Ti3Au4 (space group I4/mmm, no. 139), neutral gold vacancy (VAu) (10-fold site), 35-atom cell, Au-rich by r2SCAN => E_f 1.52 eV
TaOBr2I (space group C2/m) by r2SCAN+D3(BJ) => mean interatomic distance between tantalum and its 2 nearest neighbouring atoms 1.926 Å
InSb5Se4Te5 (space group Cm, no. 8), 2D sheet, 2 layers by LDA => orientationally averaged effective hole mass (harmonic average) 0.368 m_0
Ba2AgIn3Sn4 (space group C222, no. 21) by MS1 => D(E) averaged from about 0.4 eV below to about 0.4 eV above E_F 0.346 states/eV per atom
H2HgNBr (space group Pmma, no. 51) by rev-vdW-DF2 => formation energy per atom -0.34 eV per atom
YCoRuGe2 (space group I-4m2, no. 119) by r2SCAN => D(E) averaged from about 0.2 eV below to about 0.2 eV above E_F 0.405 states/eV per atom
MgYPt2 (space group P4/mmm, no. 123) by HSE06 => D(E) averaged from about 0.2 eV below to about 0.2 eV above E_F 0.213 states/eV per atom
B1 indium mononitride by LDA => atomic volume 12.4 Å^3/atom; vs measured: InN (P63mc): volume 15.39 Å³/atom (diffraction)
AuZn5 (space group P-62m) by rMS-RPBEl (remark: doubtful: it includes the strain energy of another functional's geometry) => formation energy per atom -0.13 eV per atom
NiAs-type SnCu, platinum atom occupying a tin lattice site (PtSn), 1 in 16 by r2SCAN => D(E) averaged from about 0.4 eV below to about 0.4 eV above E_F 0.337 states/eV per atom
(1 0 0)-oriented SrAg2GaSi surface (space group I4mm, no. 107), 4.4 Å film by HISS (remark: doubtful: it includes the strain energy of another functional's geometry) => surface formation energy 0.89 J/m²
Ta3W2C5 (space group Immm, no. 71) by rMS-RPBEl => calculated energy band gap 0.00 eV
(0 1 0)-oriented Cd2HgS2Se surface (space group Imm2, no. 44), 4.2 Å film by HSEsol => calculated smallest valence-to-conduction band gap at the same k-point 2.427 eV
MoIr5 (space group C2/m) by rev-vdW-DF2 (remark: doubtful: it includes the strain energy of another functional's geometry) => formation energy per atom -0.18 eV per atom
(11-20)-oriented TiPdGe surface (space group P-6m2, no. 187), 8.5 Å film by rMS-RPBEl (remark: doubtful: it includes the strain energy of another functional's geometry) => surface formation energy 1.74 J/m²
L12 TaRh3, platinum atom occupying a tantalum lattice site (PtTa), 1 in 8 by optB88-vdW => D(E) averaged from about 0.4 eV below to about 0.4 eV above E_F 0.780 states/eV per atom
(0 0 1)-oriented Mg2Y6C surface (space group C2/m, no. 12), 22.7 Å film by LDA => D(E) averaged from about 0.2 eV below to about 0.2 eV above E_F 1.339 states/eV per atom
TaW3S5Se3 (space group Pm, no. 6), neutral sulfur vacancy (VS) (site 2 of 5), 24-atom cell, from the pure elements by LDA (remark: doubtful: it includes the strain energy of another functional's geometry) => E_f 4.37 eV
Pd8AuZn2 (space group Immm, no. 71) by PBEsol => D(E) averaged from about 0.4 eV below to about 0.4 eV above E_F 0.949 states/eV per atom
(10-11)-oriented LaMn6Sn4Ge2 surface (space group P6/mmm, no. 191), 12.2 Å film by PBEsol => mean nearest-neighbor separation 2.620 Å, distance between the top and bottom atomic planes of the slab 10.95 Å, shortest interatomic distance d_min 2.448 Å
Hf3Rh2In3 (space group P31m, no. 157), tin atom occupying an indium lattice site (SnIn), 1 in 18 by SCAN+rVV10 => D(E) averaged from about 0.4 eV below to about 0.4 eV above E_F 0.399 states/eV per atom
Ca2Zn3GaGe4 (space group C222, no. 21), bismuth atom occupying a germanium lattice site (BiGe) (site 1 of 3), 1 in 12 by r2SCAN+SOC => D(E) averaged from about 0.4 eV below to about 0.4 eV above E_F 0.198 states/eV per atom
TiMo2 (space group P-3m1, no. 164) by EAM (force field) => bulk modulus B 177 GPa
Co4Pd3 (space group P3m1), Cd substituting for Pd (site 1 of 6), 16.7% Cd by PBEsol => D(E) averaged from about 0.4 eV below to about 0.4 eV above E_F 1.023 states/eV per atom, spin polarization ratio near the Fermi energy -63.56 %, net spin magnetisation per cell 15.66 Bohr magnetons, maximum local spin moment 1.991 Bohr magnetons
Mg3AgIn12 (space group P4/mmm, no. 123), neutral indium vacancy (VIn) (site 3 of 5), 32-atom cell, from the pure elements by r2SCAN => E_f 0.39 eV
(1 0 0)-oriented In3Al2P4As surface (space group C2, no. 5), 9.1 Å film by PET-OMAD-S (machine-learned potential) => surface formation energy 1.33 J/m²
LuSF (space group R-3m), (11-20) surface, 5.8 Å film by PBEsol => electron affinity 2.85 eV
MgIrLi2 (space group Fmmm, no. 69) by r2SCAN+rVV10 => D(E) averaged from about 0.4 eV below to about 0.4 eV above E_F 0.414 states/eV per atom
K2CdSn (space group Cmcm, no. 63), bismuth atom occupying a tin lattice site (BiSn), 1 in 8 by LDA (remark: doubtful) => net spin magnetisation per cell 0.000 Bohr magnetons, maximum local spin moment 0.000 Bohr magnetons
(0 1 0)-oriented Sr2AuIn3 surface (space group Cm, no. 8), 7.3 Å film by r2SCAN => surface formation energy 0.77 J/m²
NbMo4PtAl2 (space group Pm, no. 6) by HSE06 => D(E) averaged from about 0.4 eV below to about 0.4 eV above E_F 0.481 states/eV per atom
(1 1 0)-oriented Pt3Si surface (space group C2/m, no. 12), 9.1 Å film by r2SCAN => D(E) averaged from about 0.2 eV below to about 0.2 eV above E_F 0.556 states/eV per atom